BaSr$_2$CdTe$_4$ [P2/m, #10] by DFT-HSE06 -> calculated band gap E$_g$ 1.37 eV
Cs$_3$Rb$_3$Zn$_2$HgTe$_3$ [Imm2, #44] by DFT-PBEsol -> calculated band gap E$_g$ 1.74 eV
Sn$_4$AsI$_2$Br$_3$ [C2/m, #12] by DFT (LDA) -> calculated band gap E$_g$ 0.35 eV
ScMo$_5$ [C2/m, #12], +1.5% biaxial strain parallel to (001) by DFT (LDA) -> calculated band gap E$_g$ 0.00 eV
Au$_3$AsS$_4$ [Pmn2$_1$, #31] by DFT (LDA) -> calculated band gap E$_g$ 0.22 eV
Ce$_2$BiO$_2$ [I4/mmm, #139] by PBEsol+SOC -> calculated band gap E$_g$ 0.00 eV
CsLuO$_2$ [P6$_3$/mmc, #194] by B3PW91 -> calculated band gap E$_g$ 4.33 eV
SiO$_2$ [P6$_3$22, #182] by N12 -> calculated band gap E$_g$ 6.17 eV; vs observed: SiO2 (amorphous, fused silica): band gap 9.0 eV (298 K)
SrPb$_3$S$_4$ [R$\bar{3}$m, #166], +1% uniaxial strain parallel to [1$\bar{1}$00] by DFT-PBEsol -> calculated band gap E$_g$ 0.76 eV
BaCu$_2$O$_2$ [I4$_1$/amd, #141] by DFT-HSE06 -> calculated band gap E$_g$ 2.61 eV
Ca$_2$AgAs [Fm$\bar{3}$m, #225] by DFT-HSE06 (remark: doubtful: the k-points may have missed a band edge, or a crossing of bands) -> calculated band gap E$_g$ 0.29 eV
ZrSSe [P2$_1$/m, #11], (100)-plane biaxial strain: +1.5%, cell clamped out of plane by optPBE-vdW -> calculated band gap E$_g$ 0.75 eV; vs observed: unstrained ZrSSe (alloy, P-3m1): band gap 1.32 eV (optical absorption)
Cr2O [P-3m1] by HISS (remark: not the ground state; doubtful) -> calculated band gap E$_g$ 0.00 eV
ScPtPdIn [F-43m], -2.4% biaxial strain in the (111) plane by DFT-r2SCAN -> calculated band gap E$_g$ 0.00 eV
SnTiF6 [Fm-3m] by WC -> calculated band gap E$_g$ 2.93 eV
RbNbO$_3$ [R3m, #160] by DSH -> calculated band gap E$_g$ 5.06 eV